Simulation summary

formula & symmetry & case & expt. & theory & remark & result \\
\hline
Ta4VW & C2/m, No. 12 & strained +2.25% in shear between [010] and [001] & - & r2SCAN & - & mean distance to the nearest neighbour 2.738 Å; shortest distance from Ta to its first shell of neighbours 2.736 Å; longest distance from Ta to its first shell of neighbours 3.342 Å \\
CdZrSi2O7 & C2, No. 5 & uniaxial strain ∥ [100]: -3% & - & LDA & - & electron effective mass 0.56 m_e \\
C2H8MnN2O4Te2 & P2_1/c, No. 14 & pressurized to 8 GPa & - & HLE16 & doubtful & hole mass (harmonic mean over directions) 0.872 m_e \\
VAu2 & Cmcm, No. 63 & uniaxial strain ∥ [100]: -1.5% & - & PBEsol & - & calculated band gap 0.00 eV \\
BaPtGe3 & I4mm & - & volume = 21.31 Å³/atom (293 K, diffraction) & PBEsol & - & volume 21.1 Å³/atom \\
Mn3Ge & P63/mmc & +2.4% uniaxial strain along [1-100], other dimensions held & - & SevenNet-0 (machine-learned potential) & - & energy relative to the unstrained cell 4.227 meV/atom; uniaxial stress, positive in tension 4.530 GPa \\
BaSr2Ti3O9 & P4/mmm & -0.5% biaxial strain in the (100) plane & - & PET-OMAD-S (machine-learned potential) & - & energy relative to the unstrained cell 0.669 meV/atom; mean in-plane stress, positive in tension -1.791 GPa \\
Pt3AgIn2 & P4/mmm & - & - & PBEsol & - & calculated band gap 0.00 eV \\